Calculated properties

[SevenNet-0 (machine-learned potential)] magnesium metasilicate in Cm, no. 8, -1.5% biaxial strain in the (100) plane (remark: doubtful: it relaxed to a cell whose proportions differ from the given one's by over 8%): E(ε) − E(0) = 3.301 meV per atom, direction-averaged in-plane stress σip (positive for tension) = -3.333 GPa
[PBE] Co2 P1 Ta1 in I4_1/amd, no. 141: cell volume per atom = 12 Å³ per atom
[r²SCAN] PtIrSi in F-43m: cell volume per atom = 15 Å³ per atom
[r²SCAN] Mo1 O6 W2 in P3m1, no. 156: calculated electronic band gap = 0.5 eV
[PET-OMat-S (machine-learned potential)] Co1 Ge2 Ni3 Si2 in Pm, no. 6 (remark: without LO-TO splitting): highest Γ-point phonon frequency = 393 1/cm
[PBEsol] Al1 Ga1 P1 Sb1 in P3m1, no. 156, on the lattice of GaAlAsSb: modulus of rigidity (Hill average) = 31.00 GPa, isotropic Young's modulus in the Voigt–Reuss–Hill (VRH) scheme = 76.42 GPa, elastic constant C11 = 87.15 GPa, elastic constant C12 = 30.26 GPa, elastic constant C13 = 18.96 GPa, elastic constant C33 = 119.8 GPa
[PBE] cubic SbK3 in Fm-3m: lowest optical-branch frequency at the BZ center (negative for an imaginary mode) = 56.87 1/cm, birefringence (ne − no) = 0.000
[PBEsol] hexagonal-diamond germanium, -1.2% biaxial strain in the (0001) plane: E(ε) − E(0) = 3.746 meV per atom, direction-averaged in-plane stress σip (positive for tension) = -2.192 GPa
[PBE+D3(BJ)] Al3 B5 N4 P4 in Cm, no. 8: cell volume per atom = 12 Å³ per atom
[MACE-MPA-0 (machine-learned potential)] Ba1 O6 Pb2 Sr1 in P4/mmm, no. 123: elastic constant C44 = 38.46 GPa, ν (Hill average) = 0.287, polycrystalline longitudinal sound velocity = 4.810 km s⁻¹, transverse acoustic velocity vT in polycrystalline form = 2.628 km s⁻¹, Debye temperature from elastic constants = 345.6 K
[PBE] Ba1 O9 Sr2 Ti3 in P-3m1, no. 164: length of lattice vector a = 5.609 Å, c = 6.864 Å, volumetric mass density = 5.330 g/cm³, average distance from each atom to its closest neighbor = 2.141 Å
[PBE] MnCoC2O6 in R-3: cell volume per atom = 10 Å³ per atom
[PBE] Ge1 Pd1 Pt1 Si1 in Pm, no. 6, -3% biaxial strain in the (100) plane: cell volume per atom = 16 Å³ per atom
[PET-OMat-S+D3(BJ) (machine-learned potential)] cubic perovskite strontium zirconate, at 2.5 GPa: cell volume per atom = 14 Å³ per atom [measured: SrZrO3 (Pnma) at ambient pressure: volume 13.79 Å³/atom (diffraction)]
[PBEsol] Ge1 Sc2 Te4 in F222, no. 22: length of lattice vector a = 8.236 Å, b lattice parameter = 8.239 Å, c = 11.54 Å, volumetric mass density = 5.708 g/cm³, average distance from each atom to its closest neighbor = 2.884 Å
[LDA] Ga2AlSb3 in C2/m, +2% biaxial strain in the (001) plane: N(E) within ~0.2 eV of EF = 0.369 states/eV per atom